According to r2SCAN, ordered PdGe0.5Si0.5 (Cm, no. 8) (using the Ni2GeSi cell parameters) has an average DOS within approximately ±0.4 eV of the Fermi level of 0.191 states/eV per atom.
At the PBE level, Co1 Mn2 Ni1 (Pmmm, no. 47) (under biaxial strain of +2% in the (001) plane) shows an average DOS within approximately ±0.4 eV of the Fermi level of 1.286 states/eV per atom and a maximum spin magnetic moment on a single atom of 2.269 μ_B.
At the PBEsol level, Hf1 S4 V1 (P-6m2, no. 187) (spin-restricted) shows an average DOS within approximately ±0.4 eV of the Fermi level of 0.522 states/eV per atom.
At the r²SCAN+rVV10 level, Nb1 S8 W3 (P-6m2, no. 187) (under biaxial strain of +1.5% in the (0001) plane) (remark: doubtful) shows an average DOS within approximately ±0.4 eV of the Fermi level of 0.182 states/eV per atom.
According to PBEsol, Nb2 P3 Ta1 (P2/m, no. 10) has an average DOS within approximately ±0.4 eV of the Fermi level of 0.642 states/eV per atom.
At the r2SCAN level, Ba2LaCu3O7 (Pmmm) (+2% biaxial strain in the (001) plane) shows an average DOS within approximately ±0.4 eV of the Fermi level of 0.393 states/eV per atom and an average in-plane stress (tensile positive) of 5.068 GPa.
At the PBE+D3(BJ) level, Ga6 P1 S4 Sb1 (C2/m, no. 12) shows an average DOS within approximately ±0.4 eV of the Fermi level of 0.279 states/eV per atom.
At the r2SCAN level, Nb1 Si8 Ti2 Zr1 (Amm2, no. 38) shows an average DOS within approximately ±0.4 eV of the Fermi level of 0.310 states/eV per atom.
At the PBEsol level, Mo2 Si8 Ta1 W1 (Cmm2, no. 35) shows an average DOS within approximately ±0.4 eV of the Fermi level of 0.239 states/eV per atom.
At the WC level, Al1 C2 Ti3 (P6_3/mmc, no. 194) (-1.5% strain applied along the [0001] axis) shows an average DOS within approximately ±0.4 eV of the Fermi level of 0.314 states/eV per atom, a strain energy of 2.570 meV per atom and a uniaxial normal stress (compression negative) of -4.406 GPa.
According to r2SCAN, C1 Si11 (Pm, no. 6) has an average DOS within approximately ±0.4 eV of the Fermi level of 0.044 states/eV per atom.
At the r2SCAN level, Mn3NiSb3As5 (Pm) (remark: not the ground state) shows an average DOS within approximately ±0.4 eV of the Fermi level of 0.449 states/eV per atom, a spin polarization around the Fermi energy of -30.28 % and a maximum spin magnetic moment on a single atom of 2.457 μ_B.
At the PBEsol level, Nb2MoVO8 (Pm) (+1% uniaxial strain along [100]) shows an average DOS within approximately ±0.4 eV of the Fermi level of 0.515 states/eV per atom, a spin polarization around the Fermi energy of 17.95 %, a maximum spin magnetic moment on a single atom of 1.362 μ_B, a strain energy of 0.473 meV per atom and a uniaxial normal stress (compression negative) of 1.486 GPa.
At the r2SCAN level, Pd1 Pt1 (Imma, no. 74) (remark: doubtful) shows an average DOS within approximately ±0.4 eV of the Fermi level of 1.514 states/eV per atom.
At the LDA level, C1 Hf5 N5 Nb1 (P3m1, no. 156) shows an average DOS within approximately ±0.4 eV of the Fermi level of 0.300 states/eV per atom.
At the PBE level, Ge2 La1 Mn2 (I4/mmm, no. 139) (↑↓↑↓ spin stacking of (100) planes) shows an average DOS within approximately ±0.4 eV of the Fermi level of 0.652 states/eV per atom and a maximum spin magnetic moment on a single atom of 3.402 μ_B. As measured, Ge2 La1 Mn2 (ThCr2Si2-type tetragonal, I4/mmm) has an ordered moment of 3.13 μB (for Mn, 28 K, powder neutron diffraction).
According to PBEsol, Cd3Zn3S5Se (Pmm2) (at 4 GPa) (remark: doubtful) has an average DOS within approximately ±0.4 eV of the Fermi level of 0.114 states/eV per atom.
At the PBEsol level, Au4 In7 Sb1 (Amm2, no. 38) (P = 1 GPa) shows an average DOS within approximately ±0.4 eV of the Fermi level of 0.320 states/eV per atom.
According to r²SCAN+D3(BJ)-ATM, Si8 Ti3 W1 (Amm2, no. 38) has an average DOS within approximately ±0.4 eV of the Fermi level of 0.377 states/eV per atom.
According to PBE, ordered Ta0.25Nb0.75S2 (P2/m, no. 10) (under biaxial strain of -1.5% in the (001) plane) has an average DOS within approximately ±0.4 eV of the Fermi level of 0.552 states/eV per atom, a strain energy of 4.730 meV per atom and an average in-plane stress (tensile positive) of -2.551 GPa.
At the PBE+D3(BJ) level, Mo2V2S5Se3 (P3m1) (-1.6% uniaxial strain along [1-100]) shows an average DOS within approximately ±0.4 eV of the Fermi level of 0.282 states/eV per atom, a spin polarization around the Fermi energy of -16.18 %, a maximum spin magnetic moment on a single atom of 0.752 μ_B, a strain energy of 2.665 meV per atom and a uniaxial normal stress (compression negative) of -2.925 GPa.
According to PBEsol, C1 N2 Nb1 Ta1 V1 (Amm2, no. 38) (biaxially strained by +3% in the (010) plane, cell otherwise fixed) has an average DOS within approximately ±0.4 eV of the Fermi level of 0.308 states/eV per atom, a strain energy of 38.88 meV per atom and an average in-plane stress (tensile positive) of 18.40 GPa.
At the r2SCAN level, NbSi2C3 (P3m1) (-3.6% biaxial strain in the (11-20) plane, other dimensions held) shows an average DOS within approximately ±0.4 eV of the Fermi level of 0.263 states/eV per atom, a strain energy of 52.35 meV per atom and an average in-plane stress (tensile positive) of -21.27 GPa.
According to PBEsol, C2 Ge1 Ti3 (P6_3/mmc, no. 194) has an average DOS within approximately ±0.4 eV of the Fermi level of 0.308 states/eV per atom.
At the LDA level, Mo2 Ta1 Te8 Ti1 (Pmm2, no. 25) shows an average DOS within approximately ±0.4 eV of the Fermi level of 0.480 states/eV per atom.
According to r2SCAN, Co1 Ni4 Si10 (C2/m, no. 12) has an average DOS within approximately ±0.4 eV of the Fermi level of 0.186 states/eV per atom.
According to r2SCAN, ordered NbS0.75Te1.25 (Pm, no. 6) has an average DOS within approximately ±0.4 eV of the Fermi level of 0.533 states/eV per atom.
At the PBEsol level, VTa2NbS8 (Pmmm) (-3% biaxial strain in the (001) plane) shows an average DOS within approximately ±0.4 eV of the Fermi level of 0.557 states/eV per atom, a spin polarization around the Fermi energy of 2.53 %, a maximum spin magnetic moment on a single atom of 0.121 μ_B and an average in-plane stress (tensile positive) of -10.14 GPa.
At the PBE+D3(BJ) level, S8 Sn2 Ta1 W1 (P3m1, no. 156) shows an average DOS within approximately ±0.4 eV of the Fermi level of 0.231 states/eV per atom.
According to PBE, Se5 Te3 Ti3 W1 (P3m1, no. 156) has an average DOS within approximately ±0.4 eV of the Fermi level of 0.541 states/eV per atom.
At the PBEsol level, C5 Ge1 Si4 Sn2 (Cm, no. 8) (under +2.25% shear between [010] and [100]) shows an average DOS within approximately ±0.4 eV of the Fermi level of 0.126 states/eV per atom, a strain energy of 1.794 meV per atom and a τ_shear of 1.903 GPa.
According to r²SCAN+SOC, HfNb5N6 (P-31m) has an average DOS within approximately ±0.4 eV of the Fermi level of 0.347 states/eV per atom.